crystal & symmetry & method & V/N [Å³/atom] & experiment \\
\hline
Hf$_{3}$TiPd$_{2}$ & P4mm & MACE-MPA-0 (machine-learned potential) & 18.7 & - \\
HfAu$_{5}$ & Cmmm & DFT-r2SCAN & 18.1 & - \\
CaPt$_{2}$Ga$_{2}$ & P4/nmm & DFT-PBEsol & 18.3 & - \\
HoPd₂Si₂ & I4/mmm & DFT-PBEsol & 16.7 & volume = 17.34 Å³/atom (diffraction) \\
HfSc2Ru2Ga & I4/mmm & DFT-r2SCAN & 17.2 & - \\
CoNiAs & F-43m & r²SCAN+rVV10 & 12.8 & - \\
V$_{3}$Se & Pm$\bar{3}$n & DFT-PBEsol & 12.7 & - \\
TiV$_{5}$ & Cmmm & MEAM (force field) & 14.4 & - \\
Au$_{4}$In$_{4}$SnBi$_{3}$ & Pm & DFT-PBEsol & 25.3 & - \\
Cu$_{2}$SnCl$_{6}$ & R3 & rVV10 & 23.6 & - \\
Ca$_{2}$RhZn$_{3}$ & P6$_{3}$/mmc & DFT-PBEsol & 18.2 & - \\
PbZrO$_{3}$ & R$\bar{3}$c & DFT-PBEsol & 13.9 & PbZrO3 (Pbam): volume = 14.25 Å³/atom (300 K, diffraction) \\